Calculated properties

Q: What does DFT (LDA) give for AgBiF4 in R-3m (on the lattice of NaBiF4) (remark: without LO-TO splitting)?
A: The highest-frequency Γ mode without LO–TO splitting is 432 cm⁻¹.

Q: What does GFN1-xTB (tight binding) give for InGaAlAs3 in P3m1 (remark: without LO-TO splitting)?
A: The highest-frequency Γ mode without LO–TO splitting is 326 cm⁻¹.

Q: What does Stillinger-Weber (force field) give for a sheet of WS2 (+3% biaxial strain in its plane) (remark: without LO-TO splitting)?
A: The highest-frequency Γ mode without LO–TO splitting is 487 cm⁻¹.

Q: What does MACE-MPA-0 (machine-learned potential) give for tetragonal Hg2Cd2O3Se in P4/mmm, #123 (remark: without LO-TO splitting)?
A: The highest-frequency Γ mode without LO–TO splitting is 512 cm⁻¹.

Q: What does SevenNet-0+D3(BJ) (machine-learned potential) give for GaAlAs2 in P3m1 (-1% biaxial strain in the (0001) plane) (remark: without LO-TO splitting)?
A: The highest-frequency Γ mode without LO–TO splitting is 308 cm⁻¹.

Q: What does DFT-PBE give for cubic barium titanate in Pm-3m, #221 (keeping the SrTiO3 lattice) (remark: without LO-TO splitting)?
A: The highest-frequency Γ mode without LO–TO splitting is 497 cm⁻¹.
Experimentally, unstrained BaTiO3 (tetragonal perovskite, P4mm) has a highest zone-centre phonon of 520 cm⁻¹ (powder, 300 K, Raman spectroscopy).

Q: What does DFT (LDA) give for GeSi11 in C2 (remark: without LO-TO splitting)?
A: The highest-frequency Γ mode without LO–TO splitting is 507 cm⁻¹.

Task: estimate the DFT-PBEsol result for a sheet of SnSe (remark: without LO-TO splitting).
Answer: highest-frequency Γ mode without LO–TO splitting 197 cm⁻¹

Task: estimate the PET-OMat-S (machine-learned potential) result for rhombohedral AlBNAs in R3m, #160 (remark: without LO-TO splitting).
Answer: highest-frequency Γ mode without LO–TO splitting 833 cm⁻¹

Q: What does DFT-r2SCAN give for NbMo in Pm-3m (remark: without LO-TO splitting)?
A: The highest-frequency Γ mode without LO–TO splitting is 255 cm⁻¹.

Q: What does PBE+D3(BJ) give for trigonal selenium ((0001) biaxial strain, ε∥ = +2.4%, ε⊥ = 0) (remark: without LO-TO splitting)?
A: The highest-frequency Γ mode without LO–TO splitting is 205 cm⁻¹.
In experiments on unstrained Se (trigonal, P3121), the highest zone-centre phonon is 237 cm⁻¹ (A1 Raman).

Task: estimate the PET-MAD-S 1.6 (machine-learned potential) result for CuCo2GaO4 in C2/m (remark: without LO-TO splitting).
Answer: highest-frequency Γ mode without LO–TO splitting 664 cm⁻¹

Q: What does PET-OMAD-S (machine-learned potential) give for orthorhombic In2B2P3Sb in Cmm2, #35 (remark: without LO-TO splitting)?
A: The highest-frequency Γ mode without LO–TO splitting is 683 cm⁻¹.

Q: What does DFT-PBEsol give for tetragonal Au2Ga in I4/mmm, #139 (remark: without LO-TO splitting)?
A: The highest-frequency Γ mode without LO–TO splitting is 130 cm⁻¹.

Task: estimate the rev-vdW-DF2 result for trigonal hafnium disulfide in P-3m1, #164 (keeping the NbS2 lattice) (remark: without LO-TO splitting).
Answer: highest-frequency Γ mode without LO–TO splitting 362 cm⁻¹
When unstrained HfS2 (1T, P-3m1) is measured, the highest zone-centre phonon is 340.2 cm⁻¹ (300 K, Raman scattering).

Task: estimate the DFT-PBEsol result for BaF2 in Fm-3m (on the lattice of SrF2) (remark: doubtful; without LO-TO splitting).
Answer: highest-frequency Γ mode without LO–TO splitting 340 cm⁻¹
In experiments on unstrained BaF2 (fluorite, Fm-3m), the highest zone-centre phonon is 240.9 cm⁻¹ (single crystal, 300 K, Raman spectroscopy).